| Crystal | Space group | Case | measured | Method | Remark | Result |
|---|---|---|---|---|---|---|
| LaRh intermetallic | Cmcm, no. 63 | a < c < b | - | RPBE | - | length of lattice vector a 4.031 angstrom; b-axis lattice constant 11.552 angstrom; cell parameter along the c axis 4.235 angstrom |
| layered hexagonal (held flat) AlN with Sc on 16.7% of the cation sites | - | stress-free, one quasi-random Al40Sc8N48 cell | - | r²SCAN | - | unit-cell dimension a 3.362 angstrom; cell parameter c 4.219 angstrom |
| cation-deficient wurtzite AlN with 2.08% of cation sites vacant to compensate O on 6.25% of anion sites | - | (0001)-oriented layer strained +2% along both in-plane axes, Al47N45O3 cell | - | GGA-PBEsol | not checked against measurements | unit-cell dimension a 3.176 angstrom; cell parameter c 4.905 angstrom |
| Ga0.75Sc0.25N (wurtzite), In content 12.5% of cation sites | - | no applied stress, one SQS realization with cell contents Ga30Sc12In6N48 | - | GGA-PBEsol | not checked against measurements | unit-cell dimension a 3.310 angstrom; cell parameter c 5.266 angstrom |
| zinc-blende-type Al0.83Sc0.17N alloyed with Lu at a cation fraction of 2.08% | - | no applied stress, one SQS realization with cell contents Al39Sc8LuN48 | - | r2SCAN+rVV10 | not checked against measurements | unit-cell dimension a 4.463 angstrom |
| Ca-Hf codoped zincblende AlN with 4.17% and 4.17% of the cations replaced, respectively | - | no applied stress, one SQS realization with cell contents Al44Ca2Hf2N48 | - | r²SCAN | not checked against measurements | unit-cell dimension a 4.430 angstrom |
| AlN (wurtzite), Sc content 25% of cation sites | - | (0001) thin film under -3% biaxial strain, one quasirandom Al36Sc12N48 supercell | - | LDA | not checked against measurements | unit-cell dimension a 3.107 angstrom; cell parameter c 5.098 angstrom |
| zinc-blende-type Al0.75Sc0.25N alloyed with Si, with cation-site fractions of 6.25% Si and 2.08% compensating vacancies | - | no applied stress, one SQS realization with cell contents Al32Sc12Si3N48 | - | LDA | not checked against measurements | unit-cell dimension a 4.449 angstrom |
| MoIr3 | P63/mmc | - | a = 5.487, c = 4.385 Å (MgCd3 type) | r²SCAN | - | length of lattice vector a 5.5031 angstrom; cell parameter along the c axis 4.3884 angstrom |
| Ga0.75Sc0.25N (wurtzite), In content 2.08% of cation sites | - | no applied stress, one SQS realization with cell contents Ga35Sc12InN48 | - | LDA | not checked against measurements | unit-cell dimension a 3.244 angstrom; cell parameter c 5.163 angstrom |
| polar orthorhombic (Pca21) HfO2 with Ca on 6.25% of the cation sites and compensating vacancies on 3.12% of the O sites | - | stress-free, one quasi-random Hf30Ca2O62 cell | - | r²SCAN | not checked against measurements | unit-cell dimension a 5.257 angstrom; unit-cell parameter b 5.034 angstrom; cell parameter c 5.100 angstrom |
| ZnO (wurtzite), Mg content 66.7% of cation sites | - | (0001) thin film under -3% biaxial strain, one quasirandom Mg32Zn16O48 supercell | - | r2SCAN+rVV10 | not checked against measurements | unit-cell dimension a 3.160 angstrom; cell parameter c 5.268 angstrom |
| L10 PdCd | - | - | a = 3.028, c = 3.631 Å (diffraction) | r²SCAN | - | length of lattice vector a 3.037 angstrom; cell parameter along the c axis 3.667 angstrom |
| h-BN-like Al0.67Sc0.33N with 16.7% La substitution on the cation sublattice, layers constrained to be planar | - | +2% biaxial strain relative to the wurtzite phase's (0001) plane, one Al24Sc16La8N48 SQS cell | - | LDA | not checked against measurements | unit-cell dimension a 3.459 angstrom; cell parameter c 4.607 angstrom |
| strontium platinum germanide (SrPtGe) | P2_13, no. 198 | - | a = 6.602 Å | r²SCAN | - | length of lattice vector a 6.627 angstrom |
| NaCl-type MgO with 2 Be substituted for Mg per 16 formula units | - | one special quasirandom structure, (111) film biaxially strained by -1%, space group P1, pseudocubic a ≤ b ≤ c | - | LDA | not checked against measurements | length of lattice vector a 4.113 angstrom; b lattice parameter 4.113 angstrom; unit-cell edge length c 4.116 angstrom; volume per formula unit 17.41 Å3; maximum deviation of the cell angles from 90° 0.5 degrees |
| polar orthorhombic (Pca21) ZrO2 with Zn on 3.12% of the cation sites and W on 3.12% of the cation sites | - | stress-free, one quasi-random Zr30ZnWO64 cell | - | GGA-PBEsol | not checked against measurements | unit-cell dimension a 5.253 angstrom; unit-cell parameter b 5.043 angstrom; cell parameter c 5.066 angstrom |
| Ca/Zr co-substituted GaN in the layered hexagonal phase, kept flat, with cation-site fractions of 25% and 25%, respectively | - | no applied stress, one SQS realization with cell contents Ga24Ca12Zr12N48 | - | LDA | not checked against measurements | unit-cell dimension a 3.579 angstrom; cell parameter c 4.628 angstrom |
| Ti-site-substituted SrTiO3 in the perovskite structure (1 Zr per 4 f.u.) | - | film with +2% biaxial strain in the (111) plane, P1 symmetry, pseudocubic axes a, b, c from shortest to longest | - | r2SCAN+rVV10 | not checked against measurements; for one orientation of the dopants | length of lattice vector a 3.979 angstrom; b lattice parameter 3.983 angstrom; unit-cell edge length c 4.010 angstrom; volume per formula unit 63.49 Å3; average cation–anion–cation bond angle between linked octahedra 166.5 degrees; maximum deviation of the cell angles from 90° 1.5 degrees |
| NaCl-type MgO with 8 Be substituted for Mg per 16 formula units | - | space group P1, single quasi-random configuration, relaxed stress-free cell, referred to pseudocubic axes a ≤ b ≤ c | - | LDA | not checked against measurements; the rock-salt cell is probably only metastable | length of lattice vector a 4.034 angstrom; b lattice parameter 4.048 angstrom; unit-cell edge length c 4.224 angstrom; volume per formula unit 17.21 Å3; maximum deviation of the cell angles from 90° 3.2 degrees |
| Y/F co-doped SrTiO3 perovskite (1 Y replacing Ti and 1 F replacing O per 4 f.u.) | - | most stable configuration found, fully relaxed, P1 symmetry, pseudocubic a ≤ b ≤ c | - | LDA | not checked against measurements | length of lattice vector a 3.900 angstrom; b lattice parameter 3.950 angstrom; unit-cell edge length c 4.002 angstrom; volume per formula unit 61.64 Å3; average cation–anion–cation bond angle between linked octahedra 161.5 degrees; maximum deviation of the cell angles from 90° 0.5 degrees |
| GaN (wurtzite), Nd content 33.3% of cation sites | - | no applied stress, one SQS realization with cell contents Ga32Nd16N48 | - | r2SCAN+rVV10 | not checked against measurements | unit-cell dimension a 3.422 angstrom; cell parameter c 5.446 angstrom |
| HfO2 (polar orthorhombic Pca2₁) doped with Be on 3.12% of the cation sublattice and charge-balanced by vacancies on 1.56% of O sites | - | no applied stress, one SQS realization with cell contents Hf31BeO63 | - | HSE | not checked against measurements | unit-cell dimension a 5.247 angstrom; unit-cell parameter b 5.050 angstrom; cell parameter c 5.053 angstrom |
| polar orthorhombic ZrO2 (space group Pca2_1) with 3.12% of the cations replaced by Mg and 6.25% by Nb | - | no applied stress, one SQS realization with cell contents Zr29Nb2MgO64 | - | r2SCAN+rVV10 | not checked against measurements | unit-cell dimension a 5.262 angstrom; unit-cell parameter b 5.044 angstrom; cell parameter c 5.072 angstrom |